Computed values

[r²SCAN] Mg2ZnAs2 (P3m1), -1.5% biaxial strain in the (0001) plane: mean atomic volume = 20 Å³/atom
[GGA-PBEsol] GeTi₂SiSb₂ (P4̄m2): mean atomic volume = 18 Å³/atom
[MACE-MPA-0 (machine-learned potential)] Pd₂AuZn (Cmmm): mean atomic volume = 16 Å³/atom
[r²SCAN] ZrSi2-type HfGe₂, [001] axis strained uniaxially by -2%: mean atomic volume = 18 Å³/atom [experimental value: unstrained HfGe2 (Cmcm): volume = 18.03 Å³/atom (diffraction)]
[r2SCAN+rVV10] CoCuAg₈ (Cmmm) (remark: not the ground state): mean atomic volume = 16 Å³/atom
[HSE06] Cu₄Si (I4/m), [001] axis strained uniaxially by +0.75%: mean atomic volume = 12 Å³/atom
[GGA-PBEsol] RbTl2TaO4 (Cm): mean atomic volume = 22 Å³/atom
[PET-MAD-S 1.6+D3(BJ) (machine-learned potential)] MgCdHgSe₃ (Cm): mean atomic volume = 28 Å³/atom
[r²SCAN] Ba₂GaNbO₆ (Fm3̄m), biaxially strained by -3% in the (111) plane: mean atomic volume = 13 Å³/atom
[LDA] B₂NSb (R3m): mean atomic volume = 12 Å³/atom
[r2SCAN+D3(BJ)] Hf2N2O (C2/m): mean atomic volume = 13 Å³/atom
[r²SCAN] Cu₂GaSbSe₄ (I4̄2m): mean atomic volume = 24 Å³/atom
[r2SCAN+SOC] Cu2Al (Cmcm): mean atomic volume = 12 Å³/atom
[r²SCAN] Sr₂WO₅ (C2/c): mean atomic volume = 15 Å³/atom
[GGA-PBEsol] Ba₂SrSc (P4mm): mean atomic volume = 45 Å³/atom
[PET-MAD-S 1.6 (machine-learned potential)] InGa₃P₂As₂ (P3m1), under 4 GPa pressure: mean atomic volume = 22 Å³/atom
[GGA-PBEsol] TaNb₃As₂P₂ (Cm), biaxially strained by -3.6% in the (001) plane: mean atomic volume = 16 Å³/atom
[MS1] AlInGaBAs₄ (Pm): mean atomic volume = 22 Å³/atom
[r²SCAN] LaAuSO₂ (P2₁), biaxially strained by -2.4% in the (001) plane: mean atomic volume = 20 Å³/atom
[optB88-vdW] InAl₂N₃ (P3̄m1): mean atomic volume = 10 Å³/atom
[HSE06] ZrVSn (P4/nmm): mean atomic volume = 19 Å³/atom
[CHGNet 0.3.0 (machine-learned potential)] Ti₃MoCuNi (I4/mmm), biaxially strained by +2% in the (110) plane: mean atomic volume = 15 Å³/atom
[r²SCAN] Hf2ZrN (Cmmm): mean atomic volume = 18 Å³/atom
[rev-vdW-DF2] SiS2 (P42/nmc): mean atomic volume = 21 Å³/atom [experimental value: SiS2 (I-42d): volume = 21.34 Å³/atom (diffraction)]
[r²SCAN] CsRb₃Se₂ (P4̄m2): mean atomic volume = 45 Å³/atom
[HSE06] wurtzite InP (P6₃mc): mean atomic volume = 26 Å³/atom [experimental value: InP (F-43m): volume = 25.27 Å³/atom (diffraction)]
[rVV10] AlGeTe₃ (C2/m): mean atomic volume = 31 Å³/atom
[r²SCAN] HfScB₄ (P6/mmm), m/n superlattice, m = 2, n = 2: mean atomic volume = 10 Å³/atom
[GAM] TaWMoP3 (R3): mean atomic volume = 14 Å³/atom
[vdW-DF-C09] 4H-SnS₂: mean atomic volume = 23 Å³/atom
[LDA] CuBS₂ (I4̄2d): mean atomic volume = 13 Å³/atom
[GGA-PBEsol] ZrNbMoPd (F4̄3m): mean atomic volume = 17 Å³/atom